Calculated properties

Q: What does G₀W₀@r2SCAN (with r2SCAN's spin-orbit coupling added) give for Y2Th4SnSe12 (space group C2/m)?
A: The calculated least direct gap by G0W0 with spin-orbit coupling is 3.12 eV and the calculated excess of the least direct gap over the band gap by G0W0 with spin-orbit coupling is 0.15 eV.

Task: estimate the r2SCAN+rVV10 result for MoAs2Se(001) surface (space group P-1).
Answer: work function 4.7 eV

Q: What does r2SCAN+rVV10 give for LiAs5O12 (space group Pm)?
A: The density is 4.97 g/cm³, the energy above competing phases is 23 meV/atom and the cohesive energy is 4.23 eV/atom.

Q: What does r²SCAN give for Bi4Ti3O12 (space group R-3)?
A: The formation energy is -2.2 eV/atom.

Task: estimate the r2SCAN+D4 result for Ge2Si5H2 (space group Cmcm).
Answer: barrier to sliding 2.24 meV/Å² and barrier to sliding, at the harder gap if there are two 2.24 meV/Å²

Q: What does r²SCAN give for Ag6SnF12 (space group R-3)?
A: The formation energy is -1.6 eV/atom.

Task: estimate the r2SCAN+rVV10 result for AsO2 (space group Pnma).
Answer: volume 13 Å³/atom
Experimentally, it has a volume of 13.63 Å³/atom (diffraction).

Q: What does r²SCAN give for Cr2P (space group P2_1/m) (spin-restricted)?
A: The volume is 12 Å³/atom.
When Cr2P (Imm2) is measured, the volume is 12.10 Å³/atom (diffraction).